Calculated properties

Within PBE+U, Sr3RhCrO6 [No. 167] is found to have an average volume per atom of 13.6 A^3/atom.

Within GGA-PBE, Ta6Ni16Ge7 [No. 225] is found to have an average volume per atom of 12.9 A^3/atom.

WPBr [No. 187] (external pressure of 1 GPa) was studied in DFT-LDA, where its average volume per atom equals 17.1 A^3/atom.

Within GGA-PBEsol, zinc orthotellurate [No. 146] is found to have an average volume per atom of 10.7 A^3/atom. Measurements on Zn3TeO6 (C2/c) find a volume of 11.32 Å³/atom (293 K, diffraction).

Within GGA-PBE, SiMoTa2O8 [No. 115] is found to have an average volume per atom of 10.5 A^3/atom.

FePtPdNi [No. 65] (biaxially strained by -0.75% in the (001) plane) was studied in GGA-PBE, where its average volume per atom equals 13.6 A^3/atom.

Within GGA-PBEsol, CoNi2RuSi4 [No. 6] (external pressure of 6 GPa) is found to have an average volume per atom of 11.8 A^3/atom.

CuPt-ordered GaAlAs2 was studied in PET-OMAD-S (machine-learned potential), where its average volume per atom equals 22.8 A^3/atom.

Eu4CaO5 [No. 87] was studied in PBE+U, where its average volume per atom equals 16.6 A^3/atom.

Within WC, Al2PAs [No. 160] is found to have an average volume per atom of 21.7 A^3/atom.

BaSrNb4O12 [P2/m] was studied in MACE-MPA-0+D3(BJ) (machine-learned potential), where its average volume per atom equals 15.3 A^3/atom.

WSeO6 [P6/mmm] was studied in GGA-PBEsol, where its average volume per atom equals 14.4 A^3/atom.

Mn4Co4CN [No. 123] was studied in GGA-PBEsol, where its average volume per atom equals 10.2 A^3/atom.

Within GGA-PBEsol, Cu2TlSe2 [I4/mmm] is found to have an average volume per atom of 20.2 A^3/atom.

CaCrAl9 [P63/mmc] was studied in GGA-PBE, where its average volume per atom equals 18.4 A^3/atom.

Within CHGNet 0.3.0 (machine-learned potential), K2La2Hf3O10 [No. 139] is found to have an average volume per atom of 15.3 A^3/atom.

Within GGA-PBEsol, Ga2PAs [No. 115] (biaxially strained by +1% in the (100) plane) is found to have an average volume per atom of 21.7 A^3/atom.

NiCu5 [No. 12] was studied in EAM (force field), where its average volume per atom equals 11.8 A^3/atom.

Within GGA-PBEsol, Sn3Zr3P5N3 [P-6] is found to have an average volume per atom of 23.1 A^3/atom.

Ta2W2Mo3 [No. 12] was studied in EAM (force field), where its average volume per atom equals 16.3 A^3/atom.

Sr3HfZr2O9 [No. 123] was studied in SevenNet-l3i5 (machine-learned potential), where its average volume per atom equals 14.6 A^3/atom.

GaAlSb2 [No. 8] (biaxially strained by -1% in the (001) plane) was studied in AM05, where its average volume per atom equals 22.8 A^3/atom.

Within PBE+D3(BJ), tin dioxide [No. 180] is found to have an average volume per atom of 23.0 A^3/atom. In the lab, SnO2 (P42/mnm) shows a volume of 11.92 Å³/atom (diffraction).

Sn5MgSe6 [No. 99] was studied in rev-vdW-DF2, where its average volume per atom equals 27.4 A^3/atom.

MgZn2S2Se [Imm2] was studied in GGA-PBEsol, where its average volume per atom equals 21.3 A^3/atom.

Within GGA-PBEsol, Si3GeSn2 [Imm2] is found to have an average volume per atom of 24.8 A^3/atom.

Within GFN1-xTB (tight binding), PtCoNi2Si4 [No. 6] (uniaxial strain ε = -0.8% along [010]) (remark: doubtful: it relaxed to a cell whose proportions differ from the given one's by over 8%) is found to have an average volume per atom of 13.9 A^3/atom.

Within DFT-LDA, HfTi2VO8 [P2] (-2% uniaxial strain along [010]) is found to have an average volume per atom of 11.5 A^3/atom.

Within EAM (force field), hcp Cu [P63/mmc] (+1% biaxial strain in the (0001) plane) is found to have an average volume per atom of 11.9 A^3/atom. Experimentally, unstrained Cu (Fm-3m) has a volume of 11.81 Å³/atom (diffraction).

Within GGA-PBEsol, Ni3Au3Sn2 [No. 166] (biaxially strained by +0.75% in the (11-20) plane) is found to have an average volume per atom of 15.9 A^3/atom.

Within DFT-LDA, NiSbTe4 [P2/m] (-1.6% biaxial strain in the (010) plane) is found to have an average volume per atom of 25.5 A^3/atom.

Within MEAM (force field), gamma-TiAl [P4/mmm] (at 6 GPa) is found to have an average volume per atom of 15.9 A^3/atom.